{"compound": "MnAsF2", "space_group": "P21/m", "method": "HSE06", "calculated least direct gap [eV]": 1.36}
{"compound": "Br2Cl3Pu", "space_group": "Cm, #8", "method": "r²SCAN+rVV10", "calculated least direct gap [eV]": 0.89, "calculated band gap with spin-orbit coupling [eV]": 0.76}
{"compound": "Cu3SbSe4", "space_group": "I-42m", "system": "on the HSE06 structure", "method": "G0W0 from HSE06", "calculated least direct gap [eV]": 0.36, "experimental value": "band gap = 0.31 eV (298 K)"}
{"compound": "Ag2AlInO4", "space_group": "P-3m1, #164", "method": "GW (G0W0 from r²SCAN)", "calculated least direct gap [eV]": 3.20, "quasiparticle weight at valence top": 0.76, "quasiparticle weight at conduction bottom": 0.80, "calculated band gap with spin-orbit coupling [eV]": 2.39, "calculated least direct gap with spin-orbit coupling [eV]": 3.18}
{"compound": "CuInSTe", "space_group": "I212121, #24", "method": "GW (G0W0 from HSE06)", "calculated least direct gap [eV]": 1.07, "calculated band gap with spin-orbit coupling [eV]": 0.98, "calculated least direct gap with spin-orbit coupling [eV]": 0.98}
{"compound": "Na3GdF7", "space_group": "P1", "method": "HSE06", "calculated least direct gap [eV]": 2.56}
{"compound": "BiF6LiRb", "space_group": "P-31c, #163", "method": "HSE06", "calculated least direct gap [eV]": 1.60, "calculated band gap with spin-orbit coupling [eV]": 1.47}
{"compound": "tetragonal lanthanum oxyfluoride", "space_group": "P4/nmm, #129", "method": "GW (G0W0 from r²SCAN)", "calculated least direct gap [eV]": 7.18, "calculated band gap with spin-orbit coupling [eV]": 7.06, "calculated least direct gap with spin-orbit coupling [eV]": 7.18}
{"compound": "α-copper(I) thiocyanate", "system": "with r2SCAN cell and atomic positions", "method": "G0W0 from PBE", "calculated least direct gap [eV]": 3.99, "experimental value": "CuSCN (rhombohedral beta-CuSCN, R3m): smallest direct gap = 3.84 eV (film, UV-vis absorption)"}
{"compound": "bismuth copper oxyselenide", "space_group": "P4/nmm, #129", "system": "with r2SCAN cell and atomic positions", "method": "G0W0 from HSE06", "calculated least direct gap [eV]": 1.37}
{"compound": "BaCuFSe", "space_group": "P4/nmm, #129", "method": "GW (G0W0 from r²SCAN)", "calculated least direct gap [eV]": 2.91, "quasiparticle weight at valence top": 0.73, "quasiparticle weight at conduction bottom": 0.80, "calculated band gap with spin-orbit coupling [eV]": 2.86, "calculated least direct gap with spin-orbit coupling [eV]": 2.86, "experimental value": "optical gap = 3.0 eV (at about 300 K), band gap = 3.0 eV (optical measurement)"}
{"compound": "iridarsenite (iridium diarsenide)", "system": "with r2SCAN cell and atomic positions", "method": "G0W0 from r²SCAN", "calculated least direct gap [eV]": 1.40}
{"compound": "LiLa2NbO6", "space_group": "P21/c", "method": "GW (G0W0 from r²SCAN)", "calculated least direct gap [eV]": 5.53, "calculated band gap with spin-orbit coupling [eV]": 5.43, "calculated least direct gap with spin-orbit coupling [eV]": 5.52}
{"compound": "N3Sr2V", "space_group": "C2/c, #15", "method": "GW (G0W0 from r²SCAN)", "calculated least direct gap [eV]": 2.54, "calculated band gap with spin-orbit coupling [eV]": 2.54, "calculated least direct gap with spin-orbit coupling [eV]": 2.54}
{"compound": "pyrite-type RuS2", "space_group": "Pa-3", "system": "on the r2SCAN structure", "method": "G0W0 from r²SCAN, plus r²SCAN's shift by spin-orbit coupling", "calculated least direct gap [eV]": 1.41, "experimental value": "smallest direct gap = 1.85 eV"}
{"compound": "ZnMo2O7", "space_group": "P21", "method": "GW (G0W0 from r²SCAN)", "calculated least direct gap [eV]": 5.85, "quasiparticle weight at valence top": 0.74, "quasiparticle weight at conduction bottom": 0.78, "calculated band gap with spin-orbit coupling [eV]": 5.80, "calculated least direct gap with spin-orbit coupling [eV]": 5.84}
{"compound": "CsCu2I3", "space_group": "Cmcm, #63", "system": "based on the r²SCAN-rVV10 crystal structure", "method": "G0W0 from PBE", "calculated least direct gap [eV]": 3.64}
{"compound": "FrMn2F6", "space_group": "Imma", "method": "HSE06", "calculated least direct gap [eV]": 1.07, "calculated band gap with spin-orbit coupling [eV]": 1.07}
{"compound": "BaSrTi2O6", "space_group": "Fm-3m", "system": "on the r2SCAN structure", "method": "G0W0 from r²SCAN, plus r²SCAN's shift by spin-orbit coupling", "calculated least direct gap [eV]": 3.29, "experimental value": "BaSrTi2O6 (alloy, Pm-3m): smallest direct gap = 3.96 eV (film, optical transmittance)"}
{"compound": "fluorite-type americium dioxide", "method": "HSE06", "calculated least direct gap [eV]": 1.24}
{"compound": "CuGaHg2S4", "space_group": "I-4, #82", "method": "GW (G0W0 from HSE06)", "calculated least direct gap [eV]": 1.20, "calculated band gap with spin-orbit coupling [eV]": 1.17, "calculated least direct gap with spin-orbit coupling [eV]": 1.17}
{"compound": "As3Ba7", "space_group": "P63mc, #186", "method": "r²SCAN+rVV10", "calculated least direct gap [eV]": 0.11}
{"compound": "Cu2InGaTe4", "space_group": "I-4", "method": "GW (G0W0 from r²SCAN)", "calculated least direct gap [eV]": 1.20, "calculated band gap with spin-orbit coupling [eV]": 1.01, "calculated least direct gap with spin-orbit coupling [eV]": 1.01, "experimental value": "Cu2InGaTe4 (alloy, I-42d): band gap = 1.27 eV (film, optical absorption)"}
{"compound": "Cu3K3S7Th2", "space_group": "Cmcm, #63", "system": "with r2SCAN cell and atomic positions", "method": "G0W0 from HSE06", "calculated least direct gap [eV]": 2.89, "experimental value": "optical gap = 2.49 eV (at an unstated temperature, by optical spectroscopy)"}
{"compound": "FPSrZn", "space_group": "P4/nmm, #129", "method": "GW (G0W0 from r²SCAN)", "calculated least direct gap [eV]": 2.11}
{"compound": "Cl8Fe2Os", "space_group": "P-1, #2", "method": "HSE06", "calculated least direct gap [eV]": 1.31}
{"compound": "Cl4KRu", "space_group": "P-1, #2", "method": "r²SCAN+rVV10", "calculated least direct gap [eV]": 0.61}
{"compound": "BiRhSe", "space_group": "P213", "method": "GW (G0W0 from r²SCAN)", "calculated least direct gap [eV]": 0.93, "calculated band gap with spin-orbit coupling [eV]": 0.48, "calculated least direct gap with spin-orbit coupling [eV]": 0.86}
{"compound": "silver iodate", "space_group": "Pca21, #29", "system": "based on the r²SCAN-rVV10 crystal structure", "method": "G0W0 from PBE", "calculated least direct gap [eV]": 4.15, "experimental value": "band gap = 3.4 eV (approximate value)"}
{"compound": "Ba2Br8CeRb", "space_group": "P2/m, #10", "method": "HSE06", "calculated least direct gap [eV]": 4.84}
{"compound": "Ba5P3", "space_group": "P63/mcm, #193", "method": "HSE06", "calculated least direct gap [eV]": 0.87}
{"compound": "CdCu2GeSTe3", "space_group": "Cm, #8", "method": "GW (G0W0 from HSE06)", "calculated least direct gap [eV]": 1.04, "calculated band gap with spin-orbit coupling [eV]": 0.97, "calculated least direct gap with spin-orbit coupling [eV]": 0.99}